First-principles data

Q: What does HSEsol give for D024 HfPd3 [P63/mmc]?
A: The cell parameter a is 5.569 angstrom and the length of lattice vector c is 9.143 angstrom.
In the lab, it shows a = 5.595, c = 9.192 Å (DO24).

Task: estimate the optB86b-vdW result for B1 lithium hydride.
Answer: cell parameter a 4.012 angstrom
In the lab, it shows a = 4.1 Å.

Task: estimate the vdW-DF2 result for Hg3Se2Br2 [C2/m].
Answer: cell parameter a 18.750 angstrom, unit cell dimension b 9.830 angstrom, length of lattice vector c 10.229 angstrom and unit-cell angle β 90.59 degrees
Experiment gives it a = 17.529, b = 9.408, c = 9.775 Å (on the paper's own axes).

Q: What does optB86b-vdW give for cubic Laves phase SmRh₂?
A: The cell parameter a is 7.547 angstrom.
Experimentally, SmRh2 (Fd-3m) has a = 7.539 Å (MgCu2 type).

Q: What does SCAN give for manganosite (manganous oxide)?
A: The cell parameter a is 4.408 angstrom.
In experiments on it, a = 4.45 Å.

Q: What does r2SCAN+D4 give for isoferroplatinum (FePt₃)?
A: The cell parameter a is 3.874 angstrom.
When FePt3 (Pm-3m) is measured, a = 3.87 Å.

Task: estimate the revTPSS result for antifluorite diberyllium carbide.
Answer: cell parameter a 4.327 angstrom
When it is measured, a = 4.34 Å (CaF2 type).

Task: estimate the DFT (r2SCAN) result for PGO [P3].
Answer: cell parameter a 10.297 angstrom and length of lattice vector c 10.740 angstrom
When it is measured, a = 10.19, c = 10.624 Å (ferroelectric, trigonal P3).

Q: What does B3LYP give for Ba2Cu3O4Cl2 [I4/mmm]?
A: The cell parameter a is 5.553 angstrom and the length of lattice vector c is 14.593 angstrom.
Experimentally, it has a = 5.519, c = 13.834 Å (single crystal, single-crystal X-ray diffraction).

Task: estimate the DFT-PBEsol result for fluorite CdF2 [Fm-3m].
Answer: cell parameter a 5.382 angstrom
When it is measured, a = 5.39 Å (cF12).

Task: estimate the revTPSS result for chalcopyrite zinc germanium diphosphide.
Answer: cell parameter a 5.455 angstrom and length of lattice vector c 10.736 angstrom
Measurements on ZnGeP2 (I-42d) find a = 5.46 Å (chalcopyrite, X-ray diffraction).

Q: What does revPBE give for In4Te3 [Pnnm]?
A: The cell parameter a is 13.238 angstrom, the unit cell dimension b is 16.583 angstrom and the length of lattice vector c is 4.539 angstrom.
As measured, it has a = 12.749 Å (single crystal, single-crystal X-ray diffraction, on the paper's own axes).

Q: What does r2SCAN+D3 give for delafossite palladium cobalt oxide [R-3m]?
A: The cell parameter a is 2.814 angstrom and the length of lattice vector c is 17.718 angstrom.
Experiment gives CoPdO2 (R-3m) a = 2.83, c = 17.743 Å (delafossite).

Task: estimate the vdW-DF2 result for Ba(IO₃)₂·H₂O [C2/c].
Answer: cell parameter a 13.575 angstrom, unit cell dimension b 8.234 angstrom, length of lattice vector c 9.213 angstrom and unit-cell angle β 131.18 degrees
In experiments on it, b = 7.981 Å (single crystal, 295 K, single-crystal X-ray diffraction, on the paper's own axes).

Task: estimate the vdW-DF2 result for TlAsSe₂ [P2₁/c].
Answer: cell parameter a 6.608 angstrom, unit cell dimension b 25.507 angstrom, length of lattice vector c 13.523 angstrom and unit-cell angle β 110.65 degrees

Q: What does AM05 give for CoPS3 [C2/m] (remark: it relaxed far from the starting structure)?
A: The cell parameter a is 5.724 angstrom, the unit cell dimension b is 9.923 angstrom, the length of lattice vector c is 9.942 angstrom and the unit-cell angle β is 107.52 degrees.
Experimentally, it has a = 5.901 Å (on the paper's own axes).